vdW-DF-cx gives rhombohedral ZnPbTe₂ (R3̄m, no. 166) a formation energy from the elements of -0.3 eV per atom.
DFT (PBE) gives rhombohedral SnSi₆C₇ (R3m, no. 160) (remark: doubtful: it includes the strain energy of another functional's geometry) a formation energy from the elements of 0.0 eV per atom.
HSE06@PBE predicts that monoclinic GeSn₂N₄ (Pm, no. 6) has a computed energy band gap of 1.7 eV.
PBE0 predicts that cubic SnTiBa₂O₆ (Fm3̄m, no. 225) has a computed Eg (direct) of 5.026 eV.
WC predicts that rhombohedral ordered Cd₀.₄Zn₀.₆S₀.₆Se₀.₄ (R3m, no. 160) has a computed Eg (direct) of 1.368 eV.
DFT (PBEsol) gives rhombohedral Li₉P₂N (R3̄m, no. 166) (-3% biaxial strain in the (10-10) plane) a minimum optical phonon frequency ω_min at the Γ point (imaginary modes negative) of -116.0 cm^-1, a mean electronic dielectric constant ε∞ of 5.779 and a zero-frequency electronic refractive index (directional average) of 2.404.
PET-OMAD-S (machine-learned potential) gives gray antimony (Sb) (+2% uniaxial strain along [11-20]) a V/N of 30 A^3/atom. Experimentally, unstrained Sb (R-3m) has a volume of 30.20 Å³/atom (diffraction).
DFT (PBE) predicts that wolframite-type WMgO₄ (P2/c, no. 13) has a formation energy from the elements of -2.4 eV per atom. Experiment gives WMgO4 (P2/c) a formation enthalpy of -1516 kJ/mol (298 K).
PBE+U predicts that triclinic V₂PbP₄O₁₄ (P1̄, no. 2) has a magnetic moment per atom of 0.2 μB per atom.
DFT (PBE) predicts that a two-dimensional (2D) nanosheet of InSbSeTe₂ (remark: doubtful) has a CBM depth below vacuum of 4.4 eV.
PET-OMat-S (machine-learned potential) predicts that Cs2CdPbBr6 (Fm-3m) has a V/N of 39 A^3/atom.
DFT (PBEsol) gives trigonal InScYN₃ (P3m1, no. 156) (+1.6% biaxial strain in the (10-10) plane) an energy relative to the unstrained structure of 6.960 meV/atom and an avg. in-plane stress (+ = tension) of 5.538 GPa.